[DFT (PBEsol)] Ru2PtPdNi4 (Pmm2, orthorhombic), ε_biax = -1% in the (010) plane: calculated band-gap energy = 0.00 eV
[DFT (PBEsol)] Sr3Al3Si2SbO14 (P321, trigonal), +1.5% equibiaxial strain in (0001), other strain components zero: calculated band-gap energy = 3.90 eV
[DFT (PBEsol)] Lu2Sc6SbAs7 (Imm2), +1% uniaxial strain along [010]: calculated band-gap energy = 0.00 eV
[MVS] La2STeH2 (P-3m1), +3% uniaxial strain along [1-100]: calculated band-gap energy = 2.24 eV
[DFT (PBEsol)] Fe5Co4Pt (P4/mmm, tetragonal), +1.2% axial strain in the [001] direction: calculated band-gap energy = 0.00 eV
[r2SCAN-L] ordered GeSe0.25Te0.75 (Cm, monoclinic), sheared by +3.6% between the [010] and [001] axes: calculated band-gap energy = 0.35 eV
[hybrid DFT (HSE06)] Ba2Au3Pb4As (P-4m2, tetragonal): calculated band-gap energy = 0.00 eV
[DD-r2SCANH] orthorhombic indium vanadate, +3% equibiaxial strain in (001), other strain components zero: calculated band-gap energy = 5.82 eV
[HISS] ScIn3C3 (P63/mmc, hexagonal): calculated band-gap energy = 1.59 eV
[hybrid DFT (HSE06)] Ca3CdNb2O9 (P-3m1, trigonal), keeping the Ca3FeNb2O9 lattice: calculated band-gap energy = 3.95 eV
[HSE06+D3(BJ)] NbW3Se7Te (P3m1, trigonal), -1.5% axial strain in the [1-100] direction: calculated band-gap energy = 0.00 eV
[DFT (PBEsol)] UPt4Au (F-43m, cubic): calculated band-gap energy = 0.00 eV; vs measured: band gap 0 eV (a metal, no gap)
[SCAN0] ordered PbS0.125Se0.875 (P-6m2, hexagonal): calculated band-gap energy = 2.47 eV
[HISS] Ba2PdNiSb2 (P-6m2), +1.2% biaxial strain in the (0001) plane: calculated band-gap energy = 0.00 eV
[r2SCAN+SOC] TiMnPdCd (Pmmm) (remark: doubtful): calculated band-gap energy = 0.00 eV
[r2SCAN+SOC] W4Nb5 (P-3m1, trigonal): calculated band-gap energy = 0.00 eV
[r2SCANh] CsAlTe2 (Ama2): calculated band-gap energy = 2.97 eV
[hybrid DFT (HSE06)] La2Ir3NiP4 (P-4m2), +3.6% shear strain between [110] and [001]: calculated band-gap energy = 0.00 eV
[vdW-DF3-opt2] La2Au6Al (P-3m1): calculated band-gap energy = 0.00 eV
[HISS] CsTlIn2ICl3 (P1, triclinic), P1 chemical order, 45% hetero-pairs: calculated band-gap energy = 3.22 eV
[mBJ] PbNa2GeO4 (I222, orthorhombic), keeping the PbAg2GeO4 lattice: calculated band-gap energy = 3.98 eV
[HSE06+D3(BJ)] ordered In0.125Ga0.875Te0.25Se0.75 (P3m1, trigonal), P = 4 GPa: calculated band-gap energy = 0.54 eV
[hybrid DFT (HSE06)] Cd5Be2Se2Te5 (R3m): calculated band-gap energy = 1.42 eV
[DFT (r2SCAN)] GeSiC (I-4m2), +1.5% biaxial strain in the (001) plane: calculated band-gap energy = 0.00 eV
[revTPSS] Nd2FeCoO6 (P4/mmm), at 10 GPa: calculated band-gap energy = 0.00 eV
[PBEsol0] C20H12Br2N4O4 (Cc): calculated band-gap energy = 2.99 eV
[MS-B86bl] Ag5Al (Cmmm, orthorhombic): calculated band-gap energy = 0.00 eV
[AM05] copper cadmium tin sulfide (Pmm2, orthorhombic), keeping the Cu2CdSnSe4 lattice: calculated band-gap energy = 0.00 eV; vs measured: unstrained Cu2CdSnS4 (I-42m): band gap 1.38 eV
[DFT (r2SCAN)] cubic potassium hexafluorogermanate: calculated band-gap energy = 7.26 eV
[PBEsol+DMFT] MoTaS4 (P-6m2, hexagonal), -1% axial strain in the [0001] direction: calculated band-gap energy = 0.00 eV
[PBEsol+DMFT] LiMgFeO3 (Imm2, orthorhombic), -1.5% axial strain in the [001] direction: calculated band-gap energy = 3.60 eV
[TASK] HfZr3Se12 (Cm): calculated band-gap energy = 1.03 eV